| crystal | space group | case | theory | remark | result | experimental value |
|---|---|---|---|---|---|---|
| K2Mn3V8O17 | P1, #1 | - | r²SCAN+U | the magnetic order is undecided | maximum on-site magnetic moment 4.05 μB; μ_0M_s 0.00 T; energy by which FM order is favored over the best competing order -14 meV per magnetic atom | - |
| Ba3Mn9Sb2As6 | I-4m2, #119 | - | r²SCAN+rVV10 | - | theoretical smallest direct gap 0.17 eV | - |
| V2CoB2H | P4/mbm | - | DFT (r2SCAN) | - | volume 8 A^3/atom | - |
| MnCu4In | F-43m, #216 | - | DFT (r2SCAN) | - | mass density 8.53 g/cm3; cohesive energy 3.59 eV/atom; N(E_F) 0.30 per eV per atom | - |
| K2FeSbSe4 | C2/m, #12 | - | r²SCAN+rVV10 | - | theoretical band gap 1.1 eV | - |
| α-elemental boron | - | - | DFT (r2SCAN) | - | total magnetic moment per atom 0.0 μB/atom | - |
| La2Ir9Pb3B4 | P6/mmm, #191 | - | DFT (r2SCAN) | - | mass density 15.08 g/cm3; formation energy with respect to competing phases 45 meV atom⁻¹; cohesive energy 6.29 eV/atom; N(E_F) 0.40 per eV per atom | - |
| Na2CdO2 | Iba2, #45 | - | DFT (r2SCAN) | - | ε_∞ (r2SCAN) 3.71 | - |
| NiFeO(AsO4) | C2/c, #15 | - | r²SCAN+U | - | maximum altermagnetic splitting ΔE_max 0.45 eV; average altermagnetic (AM) splitting of opposite-spin bands 0.101 eV; altermagnetic (AM) stabilisation energy ΔE = min(E_non-AM) − min(E_AM) 11.8 meV per magnetic atom | - |
| RbCd(CO3)F | P-6m2 | - | hybrid DFT (HSE06) | - | theoretical smallest direct gap 3.58 eV | optical gap 5.05 eV (powder, diffuse reflectance) |
| UPTe | I4/mmm, #139 | - | DFT (PBE) | - | maximum on-site magnetic moment 1.64 μB; μ_0M_s 0.00 T; magnitude of the spin polarisation of the Fermi-level density of states 0.0 %; energy by which FM order is favored over the best competing order -9 meV per magnetic atom | ordered moment 1.4 μB (UGeTe type, for U), saturation moment per atom 0.4567 μB (5 K, spontaneous moment from easy-axis magnetisation) |
| KTlI2 | C2/m | - | DFT (r2SCAN) | - | volume 49 A^3/atom | - |
| TiNbMn2Co4 | R-3m, #166 | - | DFT (r2SCAN) | - | volume 13 A^3/atom | - |
| zirconium(III) chloride | P-1, #2 | - | r²SCAN+rVV10 | - | maximum on-site magnetic moment 0.48 μB; μ_0M_s 0.00 T; energy by which FM order is favored over the best competing order -7 meV per magnetic atom | - |
| nickel(IV) oxide | R-3m, #166 | - | r²SCAN+rVV10 | - | shear modulus μ 52 GPa; modulus of elasticity in tension 129 GPa | - |
| Li4(PO4)F | P21, #4 | - | DFT (r2SCAN) | - | total magnetic moment per atom 0.0 μB/atom | - |
| Cu2CoSnSe4 | I-42m | - | DFT (r2SCAN) | - | maximum on-site magnetic moment 2.27 μB; μ_0M_s 0.00 T; energy by which FM order is favored over the best competing order -34 meV per magnetic atom | - |
| Zr3Ta2Si3C | P63/mcm, #193 | - | DFT (r2SCAN) | - | volume 16 A^3/atom | - |
| Rb3Mn3O2F8 | Amm2, #38 | - | r²SCAN+U | the magnetic order is undecided | total magnetic moment per atom 0.2 μB/atom | - |
| CaCu2S2 | P-3m1 | - | DFT (r2SCAN) | - | theoretical derivative of the energy gap with respect to ln V -4.34 eV; dE_g/dP 52.0 meV per GPa; theoretical hydrostatic deformation potential of the lowest direct gap (dE_g^dir/dlnV) -4.34 eV | - |
| LaCuSeS | P21/c, #14 | - | hybrid DFT (HSE06) | - | theoretical band gap 1.6 eV | - |
| KY2Ti2O5S2 | P4/mmm, #123 | - | DFT (r2SCAN) | - | volume 17 A^3/atom | volume 17.11 Å³/atom (diffraction) |
| BaEuTe4 | P4/nbm, #125 | - | DFT (PBE) | - | total magnetic moment per atom 0.0 μB/atom | - |
| CsMnCl4 | P4/mmm, #123 | - | r²SCAN+U | - | theoretical band gap 0.0 eV | - |
| BaRu2O5Cl2 | C2, #5 | - | DFT (r2SCAN) | - | formation energy per atom -1.5 eV/atom | - |
| Cs3SbSe3 | P213, #198 | - | HSEsol | - | theoretical smallest direct gap 3.08 eV; mass density 4.28 g/cm3; formation energy with respect to competing phases -77 meV atom⁻¹ | - |
| Li4Cr3Mo5O16 | Cm, #8 | - | r²SCAN+U | - | formation energy per atom -2.2 eV/atom | - |
| Y3Pt2CuAl3 | P-62m, #189 | spin-restricted | DFT (r2SCAN) | - | mass density 7.63 g/cm3; cohesive energy 5.23 eV/atom; N(E_F) 0.51 per eV per atom | - |
| Na2Nb4O11 | P1, #1 | - | r²SCANh | - | total magnetic moment per atom 0.0 μB/atom | - |
| beryllium telluride | F-43m, #216 | - | DD-RSH-CAM with spin-orbit coupling | - | theoretical band gap 2.6 eV | band gap 2.8 eV (zinc blende, 300 K, indirect, optical reflection) |
| potassium tetrafluorocuprate(II) | Cmce, #64 | bands: r2scan | DFT (r2SCAN) | - | bandwidth of the frontier d states 0.45 eV; dominant hopping parameter t for the frontier d bands 0.065 eV; electronic dimensionality from the connectivity of the dominant hopping integrals 1; energy spread of the frontier d-orbital levels 0.00 eV | - |
| BeCoO2 | I-42d, #122 | - | DFT (r2SCAN) | - | mass density 4.68 g/cm3; formation energy with respect to competing phases 91 meV atom⁻¹; cohesive energy 5.55 eV/atom | - |